Simulation summary

Crystal, Symmetry, System, observed, Method, Cell volume per atom [A^3/atom]
D024 HfPd3, -, -, volume = 15.57 Å³/atom (diffraction), DFT (r2SCAN), 15.8
LiBeP, P4/nmm, -, volume = 13.15 Å³/atom (diffraction), hybrid DFT (HSE06), 12.9
defect chalcopyrite CdIn2Te4, -, -, volume = 34.10 Å³/atom (diffraction), DFT (r2SCAN), 36.4
HfTa3C4, R-3m, -, -, DFT (r2SCAN), 11.4
La2Sn2O7, P2_1/c, -, -, DFT (r2SCAN), 15.1
AuGaTe, P-3m1, -, -, DFT (r2SCAN), 29.8
TaNi3, P21/m, -, TaNi3 (Pmmn): volume = 12.34 Å³/atom (diffraction), DFT (r2SCAN), 12.0
Sr3PbCl8, I4/mmm, -, -, DFT (r2SCAN), 28.5
Mg2HgZnSe4, I-42m, -, -, r2SCAN+rVV10, 25.7
Be2Sn2As3P, C2, -, -, DFT (r2SCAN), 21.6
BaAu2GeSe4, I222, -, -, r2SCAN+rVV10, 27.5
La7Ni16, I-42m, -, volume = 17.06 Å³/atom (diffraction), DFT (r2SCAN), 16.5
TiTaMo, C2/m, -, -, r2SCAN+rVV10, 16.6
Zr3Ni3Sb4, I-43d, -, "volume = 18.60 Å³/atom (295 K, diffraction)", HSEsol, 18.1
Pb2SiSe4, P2_1/c, -, volume = 27.97 Å³/atom (diffraction), r2SCAN+rVV10, 28.4
Mg4O(AsO4)2, P2_1/c, -, -, DFT (r2SCAN), 11.9
ordered Ga0.5Al0.5N, Pna2_1, -, -, DFT (r2SCAN), 10.9
Ba7MgW8O32, P1, no spin, -, B3LYP, 17.1
CuAu-type NbIr, -, -, volume = 15.65 Å³/atom (diffraction), r2SCAN+rVV10, 15.7
Er2Os2Al, Immm, -, -, DFT (r2SCAN), 19.9
Li16Tl15Zn16MnS32, P1, -, -, r2SCANh, 21.0
La7Y24AlO48, R-3, -, -, hybrid DFT (HSE06), 15.3
DyCuSi, P6_3/mmc, -, volume = 18.40 Å³/atom (diffraction), DFT (r2SCAN), 18.4
Sr3Ta6Si4O26, P-62m, -, volume = 13.47 Å³/atom (diffraction), DFT (r2SCAN), 13.5
Sr2MnTeO6, P21/c, -, -, DFT (r2SCAN), 12.9
Pb7ZnTi12O32, Cm, -, -, HSE06+D3, 13.3
CuGa3P2Se2, P-4m2, -, -, DFT (r2SCAN), 21.0
Hf15Ti16FeAl16, P-3m1, -, -, DFT (r2SCAN), 17.9
Ag2HgGeSeS3, Cm, -, -, HSEsol, 23.1
nisbite (NiSb2), -, -, volume = 19.00 Å³/atom (diffraction), DFT (r2SCAN), 21.1
DyCoCd, Cmcm, -, -, DFT (r2SCAN), 20.6
Zr8O7Se9, R3, no spin, -, r2SCANh, 17.6